{"formula": "Sc-Zr-Re compound Sc2ZrRe5", "sg": "#166", "xc": "DFT (r2SCAN)", "formation energy per atom [eV atom⁻¹]": -0.33}
{"formula": "Cs3TaO4 (cesium tantalum oxide)", "sg": "#62", "case": "interstitial H atom (H_i)", "xc": "derived from HSE06, and from the study of a defect (r2SCAN, against HSE06's band edges)", "H⁺ formation energy at the hydrogen donor level [eV]": 1.46}
{"formula": "AgBi23Al8O48 (silver bismuth aluminum oxide)", "sg": "#6", "xc": "r2SCANh", "average volume per atom [Å³/atom]": 15.1}
{"formula": "π-GeS", "sg": "P213", "observed": "GeS (Pnma): volume 20.48 Å³/atom (diffraction)", "xc": "r2SCAN+rVV10", "average volume per atom [Å³/atom]": 21.2}
{"formula": "KPt4Si4 (potassium platinum silicide)", "sg": "#97", "xc": "DFT (r2SCAN)", "average volume per atom [Å³/atom]": 18.1}
{"formula": "Cs3InO3", "sg": "P-1", "case": "(10-1) surface", "xc": "the study of adsorption in HSE06+D4 (starting from r2SCAN's structures)", "remark": "at this coverage", "hydrogen adsorption energy E_ads at the HSE06-D4 level [eV]": -0.09}
{"formula": "Sr5CuIr4O18 (strontium copper iridium oxide)", "sg": "#1", "xc": "DFT (r2SCAN)", "average volume per atom [Å³/atom]": 14.3}
{"formula": "kesterite CuLi2PS4", "xc": "DFT (r2SCAN)", "modulus of elasticity in shear [GPa]": 22, "elastic modulus [GPa]": 56}
{"formula": "Sc-Ti-Fe-Co compound Sc2TiFe5Co", "sg": "#164", "xc": "DFT (r2SCAN)", "average vacancy-set energy [eV]": 2.63}
{"formula": "Ba3SnS5 (barium tin sulfide)", "sg": "#130", "xc": "DFT (r2SCAN)", "formation energy per atom [eV atom⁻¹]": -1.83}
{"formula": "CsTe4 (cesium telluride)", "sg": "#14", "xc": "r2SCAN+rVV10", "average volume per atom [Å³/atom]": 40.9}
{"formula": "LiPdF6 (lithium palladium fluoride)", "sg": "#148", "xc": "r2SCAN+rVV10", "formation energy per atom [eV atom⁻¹]": -1.76}
{"formula": "Ba2Bi2O5 (barium bismuth oxide)", "sg": "#14", "case": "(100) surface plane", "xc": "DFT (r2SCAN)", "IP [eV]": 5.00}
{"formula": "Au3TaTe4 (gold tantalum telluride)", "sg": "#215", "xc": "HSE06 with spin-orbit coupling", "computed electronic band gap [eV]": 1.65}
{"formula": "K2SbH", "sg": "#144", "xc": "r2SCAN+rVV10", "formation energy per atom [eV atom⁻¹]": -0.43}
{"formula": "MgHgIn4Se8 (magnesium mercury indium selenide)", "sg": "#160", "xc": "r2SCAN+rVV10", "bulk modulus B0 [GPa]": 62}